Computed values

When half-Heusler GdPdBi is calculated with DFT (r2SCAN), the cohesive energy is 4.49 eV per atom.

As measured, RbI (Fm-3m) has a refractive index of 1.64. We ran r²SCAN+rVV10 with independent particles and r²SCAN+rVV10's gap, at long wavelengths on rock-salt RbI (space group No. 225) (lattice parameters and atomic positions from r2SCAN+rVV10) and found that its refractive index is 1.73 and its birefringence is 0.000.

We ran G0W0@HSE06 with spin-orbit coupling on trigonal Mn2ZnAs2 (space group No. 164) (geometry optimized with r2SCAN) and found that its computed band gap is 1.14 eV.

When orthorhombic Fe2SiO4 (space group No. 62) is calculated with DFT-PBE (remark: in its own antiferromagnetic order), the net moment is 0.00 μB/atom.

As measured, Tl3AsSe3 (R3m) has a C33 of 37.2 GPa (acoustic velocity) and a C44 of 8.15 GPa (acoustic velocity). When rhombohedral Tl3AsSe3 (space group No. 160) is calculated with DFT (r2SCAN), the elastic constant C33 is 25.6 GPa, the elastic constant C44 is 6.1 GPa and the elastic constant C66 is 5.0 GPa.

In the lab, CuAlS2 (I-42d) shows a band gap of 3.5 eV (chalcopyrite, direct). We ran r²SCAN0 on chalcopyrite CuAlS2 (space group I-42d) and found that its computed band gap is 4.12 eV.

In experiments on CoO (Fm-3m), a = 4.25 Å (rock salt). When cubic CoO (space group No. 225) is calculated with r²SCAN0, the lattice constant a is 4.235 Å.

When CrAs (Pnma) is measured, a = 5.741, b = 3.486, c = 6.222 Å (diffraction, on the paper's own axes). When MnP-type CrAs is calculated with rVV10, the lattice constant a is 5.574 Å, the lattice constant b is 3.688 Å and the lattice constant c is 6.217 Å.

When hexagonal Hf5Sn3 (space group No. 193) is calculated with r²SCAN, corrected for spin-orbit coupling, the energy of formation is -0.43 eV/atom.

When KPb2Cl5 (P21/c) is measured, the band gap is 4.79 eV (monoclinic). We ran HISS on KPb2Cl5 (space group P21/c) (on the r2SCAN+rVV10 structure) (remark: it relaxed far from the starting structure) and found that its computed least direct gap is 5.13 eV.

In the lab, AgAlTe2 (I-42d) shows a = 6.309, c = 11.85 Å (chalcopyrite, 298 K). We ran r²SCAN+D3 on AgAlTe2 (space group I-42d) and found that its lattice constant a is 6.340 Å and its lattice constant c is 12.010 Å.

In the lab, BiMnO3 (monoclinic perovskite, C2) shows an ordered moment of 3.2 μB (for Mn, 20 K, neutron powder diffraction). We ran r²SCAN+rVV10 on monoclinic BiMnO3 (space group No. 15) and found that its spin moment of Mn is 3.79 μB.

Measurements on RbBH4 (Fm-3m) find a bulk modulus of 14.5 GPa. We ran r²SCAN0 on cubic RbBH4 (space group F-43m) and found that its bulk modulus is 14 GPa.

We ran hybrid DFT (HSE06) on rhombohedral Li3Al2 (space group No. 166) and found that its energy of formation is -0.22 eV/atom.

We ran PBE+D3 on monoclinic MgGa2S4 (space group No. 15) (remark: of the electrons alone, at long wavelengths) and found that its refractive index is 2.41 and its birefringence is 0.0635.

Experiment gives CaMoO4 (I41/a) a C33 of 126 GPa (single crystal, 293 K), a C44 of 36.8 GPa (powellite, single crystal, 298 K) and a C66 of 45.58 GPa (tetragonal, single crystal, 298 K). When scheelite-type CaMoO4 (space group No. 88) is calculated with r²SCAN+rVV10, the elastic constant C33 is 140 GPa, the elastic constant C44 is 39.1 GPa and the elastic constant C66 is 48.4 GPa.

Measurements on As2Te3 (C2/m) find a volume of 28.25 Å³/atom (diffraction). We ran DFT-PBE on α-As2Te3 (space group C2/m) and found that its volume is 30.9 Å³/atom.

When HfMn2 (P63/mmc) is measured, a = 5.007, c = 8.237 Å (MgZn2 type (C14)). We ran revPBE on C14 Laves phase HfMn2 and found that its lattice constant a is 4.970 Å and its lattice constant c is 8.189 Å.

When ZnMn2O4 (space group I41/amd) is calculated with r²SCAN+D3 (remark: in its own antiferromagnetic order), the net moment is 0.00 μB/atom.

As measured, CdS (P63mc) has a C33 of 93.6 GPa, a C44 of 14.89 GPa (hexagonal (6mm), single crystal) and a C66 of 16.3 GPa. We ran vdW-DF2 on greenockite (CdS) and found that its elastic constant C33 is 76.5 GPa, its elastic constant C44 is 12.9 GPa and its elastic constant C66 is 14.6 GPa.

When NaCl (Fm-3m) is measured, the longitudinal speed of sound is 4.51 km/s (halite), the transverse speed of sound is 2.63 km/s (halite, isotropic polycrystal average) and the Debye temperature is 281 K (298 K, calorimetric, room temperature fit). We ran rev-vdW-DF2 on rock-salt NaCl (space group No. 225) and found that its longitudinal speed of sound is 4.68 km/s, its transverse speed of sound is 2.73 km/s and its Debye temperature is 318 K.

Experimentally, Mg(OH)2 (P-3m1) has a volume of 8.15 Å³/atom (diffraction). We ran PET-OMATPES (a learned potential that was trained on r²SCAN), at its own relaxed structure and not DFT's on brucite Mg(OH)2 and found that its volume is 7.9 Å³/atom.

We ran MS2 on Ta2AlC MAX phase (space group No. 194) (remark: the same as without the splitting, since it is a metal in MS2) and found that its highest phonon at Γ with LO-TO splitting is 685 cm⁻¹.

Experimentally, HoVO4 (I41/amd) has a volume of 12.98 Å³/atom (diffraction). We ran BEEF-vdW on tetragonal HoVO4 (space group No. 141) and found that its volume is 13.6 Å³/atom.